C5H6NO3P (Pna21): theory against experiment

Volume
- calculated, r2SCAN+rVV10: 9.52 Å³/atom
- experiment: 10.07 Å³/atom (295 K, diffraction)